With r²SCAN+U, we obtain for Mn2Sb2O7 [Fd-3m] a calculated least direct gap of 0.92 eV.
Calculations on PoO2 [Fm-3m] with r²SCANh yield a calculated least direct gap of 4.19 eV and a density of 10.00 g/cm³. Experimentally, it has a density of 8.9 g/cm³ (cubic, 298 K).
With HSEsol, we obtain for zinc-blende InAs [F-43m] a calculated least direct gap of 0.41 eV, a density of 5.70 g/cm³ and an energy above competing phases of -267 meV/atom. In experiments on InAs (F-43m), the band gap is 0.35 eV (298 K) and the density is 5.7 g/cm³.
Calculations on GeO2 [I41/amd] with HSE06 yield a calculated least direct gap of 5.21 eV, a calculated band gap with spin-orbit coupling of 4.56 eV, a density of 5.62 g/cm³ and an energy above competing phases of 67 meV/atom. In experiments on GeO2 (rutile, P42/mnm), the band gap is 4.68 eV, the band gap is 4.68 eV (10 K, optical absorption) and the density is 6.286 g/cm³ (293 K, X-ray).
With HSE06, we obtain for olivine-type GaYCaO4 a calculated least direct gap of 5.38 eV, a density of 4.44 g/cm³ and an energy above competing phases of -21 meV/atom.
With HSE06, we obtain for MgSi8As10 [C2/m] a calculated least direct gap of 0.90 eV.
With HSE06, we obtain for Zn2Ge5N8 [P-42m] a calculated least direct gap of 2.88 eV, a calculated band gap with spin-orbit coupling of 2.88 eV, a density of 5.82 g/cm³ and an energy above competing phases of 108 meV/atom.
Calculations on zinc-blende LiF with HSE06 yield a calculated least direct gap of 10.10 eV. In the lab, LiF (Fm-3m) shows a band gap of 13.6 eV (direct).
Calculations on LiSr4BiTe3 [P4/nmm] with HSE06 yield a calculated least direct gap of 0.82 eV and a calculated band gap with spin-orbit coupling of 0.18 eV.
Calculations on Al2Ca4Sb2Te3 [R-3m] with HSE06 yield a calculated least direct gap of 1.54 eV and a calculated band gap with spin-orbit coupling of 0.90 eV.
With HSE06, we obtain for LuZnBePO4F4 [I-4m2] a calculated least direct gap of 6.36 eV.
Calculations on N4H16KMgZn6In2F21 [C2] with HSE06 yield a calculated least direct gap of 4.91 eV and a calculated band gap with spin-orbit coupling of 4.70 eV.